DFT results

## ordered Ta0.5Nb0.5P in Pmma, #51
PBEsol results
elastic Debye temperature: 369.3 K

## MnCoTe2S2 in Pm, +1.2% biaxial strain in the (001) plane
PBE results
remark: doubtful
volume: 19 Å³/atom

## NbMoN2 in R-3m, #166
r²SCAN results
remark: doubtful: it includes the strain energy of another functional's geometry
formation energy: -0.6 eV/atom

## β-Sn3N4, +3% equibiaxial strain in (0001), other strain components zero
PBEsol results
remark: without LO-TO splitting
highest zone-center phonon frequency: 697 cm-1

## ordered Mg0.75Cd0.25O in Pm-3m, #221, -1.5% equibiaxial strain in (111), other strain components zero
r²SCAN results
mean electron effective mass: 0.29 m_e

## Mn2SiMoO7 in Cm, #8
RPBE results
largest spin moment on one atom: 4.233 μB

## D022 TiAl3 in I4/mmm
PBE results
density of states within about 0.2 eV of the Fermi level: 0.418 states/eV per atom
mean Fermi velocity: 4.730 10⁵ m/s

## orthorhombic ZnSiN2 in Pna21, -1% uniaxial strain along [001]
PBE+D3 results
mean electron effective mass: 0.34 m_e

## NbSn3S8 in Pm
r²SCAN results
remark: doubtful: it includes the strain energy of another functional's geometry
formation energy: -0.6 eV/atom

## HfTi4C2N3 in Imm2, #44, -1% biaxial strain parallel to (001)
PBE results
density of states within about 0.2 eV of the Fermi level: 0.324 states/eV per atom
energy relative to the unstrained cell: 3.942 meV/atom
mean in-plane stress, positive in tension: -6.019 GPa

## spinel AlV2O4 in Fd-3m, #227, initial structure: Imma
r²SCAN results
remark: not the ground state
density: 4.494 g/cm³
mean distance to the nearest neighbour: 1.871 Å
lattice constant a: 8.292 Å
experimental value: a = 8.192 Å (diffraction)

## Al2SbAs in P-4m2
PBE0 results
theoretical band gap: 2.0 eV